Computed values

PbSnS2, 2D form, ε_biax = -0.75% in plane
functional: PBE
mean distance to the nearest neighbour: 2.642 Å
height between the outermost atoms: 2.847 Å
shortest distance from Sn to its first shell of neighbours: 2.611 Å
longest distance from Sn to its first shell of neighbours: 2.774 Å

ordered ZrPtS2Te1.5Se0.5, 2D form
functional: WC
calculated band gap: 0.00 eV

Gd4Cu5P7 [I-42m]
functional: PBE+U
volume: 17.4 Å³/atom

D022 TaAl3
functional: vdW-DF-cx
volume: 15.8 Å³/atom
measured: volume = 15.75 Å³/atom (293 K, diffraction)

In3GaP4 [R3m], +3% uniaxial strain along [0001]
functional: GFN1-xTB (tight binding)
volume: 25.7 Å³/atom

HfSiO4 [Cmmm], pressure: 3 GPa
functional: PET-OMAD-S (machine-learned potential)
volume: 10.0 Å³/atom
measured: HfSiO4 (I41/amd) at ambient pressure: volume = 10.73 Å³/atom (diffraction)

Pb2HfRuO6 [I4/m], -2.4% biaxial strain parallel to (110)
functional: PBEsol
net magnetic moment: 0.20 μB/atom

ZrSi4GeN8 [I-4], +1.6% biaxial strain parallel to (001)
functional: r2SCAN
energy relative to the unstrained cell: 4.103 meV/atom
mean in-plane stress, positive in tension: 4.029 GPa

RuPdGe2 [P2_1]
functional: revPBE
calculated band gap: 0.00 eV

Cs2LiAgCl4 [P4mm]
functional: HSE06
calculated band gap: 4.16 eV

Hg3S2Se [C2]
functional: r²SCAN+rVV10
mean electron effective mass: 0.60 m_e

GeSe, 2D form
functional: PW91
remark: without LO-TO splitting
highest zone-center phonon frequency: 226 cm-1